LiPd₂FeO₄ (space group No. 12), +3% (010) biaxial strain
functional: DFT-PBE
longest O–neighbour distance in the first coordination sphere: 2.070 Å
εzz (z normal to the (010) plane): -1.791 %

ScBiSe₂Te, ultrathin sheet
functional: DFT-PBEsol
remark: doubtful
E_vac − E_CBM: 4.76 eV

calcium phosphide (space group No. 164), uniaxial strain ∥ [112̄0]: +2%
functional: PET-OMat-S (machine-learned potential)
remark: doubtful: it relaxed to a cell whose proportions differ from the given one's by over 8%
V/N: 26.7 Å^3/atom

Ge₃Si (space group No. 156), -0.75% (0001) biaxial strain
functional: DFT (LDA)
strain-induced change in total energy: 1.529 meV atom⁻¹
average in-plane stress (tensile positive): -1.566 GPa

hafnium titanate (space group No. 119), +1.2% (001) biaxial strain
functional: PET-MAD-S 1.6 (machine-learned potential)
strain-induced change in total energy: 3.171 meV atom⁻¹
average in-plane stress (tensile positive): 3.337 GPa

monoclinic sodium carbonate, +2.4% (100) biaxial strain
functional: MACE-MPA-0 (machine-learned potential)
V/N: 12.7 Å^3/atom
expt.: unstrained Na2CO3 (C2/m): volume 11.56 Å³/atom (295 K, diffraction)

NbTiSi₄ (space group No. 12), +0.75% (001) biaxial strain
functional: DFT-PBE
DOS near EF (about ±0.4 eV): 0.414 states/eV per atom

VGa₃O₆ (space group No. 146)
functional: PBE+U
unit cell dimension a: 5.096 Å
lattice parameter c: 13.73 Å

WMoB₄ (space group No. 186)
functional: DFT-PBEsol
V/N: 9.1 Å^3/atom

boron nitride (space group No. 42), uniaxial strain ∥ [010]: +1%
functional: vdW-DF-cx
softest optical mode frequency at q = 0 (negative if unstable): 707.8 cm-1

LiSbS₂ (space group No. 141)
functional: DFT-PBEsol
enthalpy of formation: -0.72 eV/atom

BaPbHf₂O₆ (space group No. 25)
functional: DFT-PBEsol
V/N: 14.2 Å^3/atom

Ti₂Nb₂CoRu₃ (space group No. 69), -1.5% (100) biaxial strain
functional: DFT-PBEsol
remark: doubtful
unit cell dimension a: 6.280 Å
b-axis length: 8.522 Å
lattice parameter c: 8.596 Å
mass density: 9.294 g/cc
mean distance to the closest neighbouring atom: 2.646 Å
shortest center-to-vertex distance in the Nb coordination polyhedron: 2.646 Å

Mn2OSe (space group P-4m2), +1% biaxial strain in the (001) plane
functional: DFT-PBEsol
magnetic moment: 0.00 μ_B/atom

δ-titanium hydride (space group No. 225), at p = 4.5 GPa
functional: BLYP
V/N: 7.2 Å^3/atom
expt.: TiH2 (Fm-3m) at ambient pressure: volume 7.42 Å³/atom (diffraction)

Sn₂GeSiO₈ (space group No. 65), +3% (001) biaxial strain
functional: DFT-HSE06
calculated band gap: 2.52 eV

WMo₃O₁₂ (space group No. 6), (001)-plane biaxial strain: +4.5%, cell clamped out of plane
functional: HSE06@PBE
calculated smallest direct gap: 4.381 eV

bismuth ferrite (space group No. 160), at p = 8 GPa
functional: DFT-PBEsol
unit cell dimension a: 5.325 Å
lattice parameter c: 6.669 Å
mass density: 9.515 g/cc
mean distance to the closest neighbouring atom: 1.965 Å
shortest center-to-vertex distance in the O coordination polyhedron: 1.880 Å
longest O–neighbour distance in the first coordination sphere: 1.921 Å
expt.: BiFeO3 (R3c) at ambient pressure: density 8.37 g/cm³

AlBNP (space group P3m1), -3% biaxial strain in the (0001) plane
functional: DFT-r2SCAN
electron effective mass m*: 0.41 m_0

Ni₄GeS₈ (space group No. 216)
functional: DFT-r2SCAN
remark: doubtful: it includes the strain energy of another functional's geometry
enthalpy of formation: -0.32 eV/atom

lanthanum oxide (space group No. 206), cell parameters taken from Gd₂O₃
functional: DFT-PBE
mean distance to the closest neighbouring atom: 2.293 Å
avg. NN distance at the La site (6 neighbors): 2.338 Å

indium monoselenide, ultrathin sheet, biaxial in-plane strain ε = +0.5%
functional: AM05
ionization energy: 5.84 eV

Ba2ScNbO6 (space group P4/mmm)
functional: DFT-PBE
remark: doubtful
directional harmonic mean hole mass ⟨1/mh*⟩⁻¹: 1.657 m_0

K₃NaCrCl₆ (space group No. 166), at p = 8 GPa
functional: DFT-r2SCAN
relative volume change: -22.28 %

RuRhTi2 (space group P4/mmm)
functional: PET-OMat-S (machine-learned potential)
V/N: 14.8 Å^3/atom

Y₂VPO₈ (space group No. 119)
functional: DFT-r2SCAN
calculated band gap: 3.37 eV

Al₃P₂As (space group No. 156), +0.75% (101̄0) biaxial strain
functional: DFT-PBEsol
remark: without LO-TO splitting
highest phonon wavenumber at q = 0 (without LO–TO splitting): 428 cm-1

GaInAsN (space group P3m1)
functional: DFT (LDA)
softest optical mode frequency at q = 0 (negative if unstable): 35.33 cm-1

LaRu₂As₂ (space group No. 139)
functional: WC
DOS near EF (about ±0.2 eV): 0.537 states/eV per atom

LiNbSO (space group Imm2)
functional: r2SCAN+rVV10
remark: doubtful: it includes the strain energy of another functional's geometry
enthalpy of formation: -1.82 eV/atom

In₂AsF (space group No. 129)
functional: SevenNet-l3i5 (machine-learned potential)
V/N: 23.8 Å^3/atom

epsilon-niobium nitride (space group No. 194), starting from P63/mmc structure 1
functional: SevenNet-l3i5 (machine-learned potential)
enthalpy of formation: -0.91 eV/atom
expt.: NbN (ε, hexagonal, P63/mmc): formation enthalpy -234 kJ/mol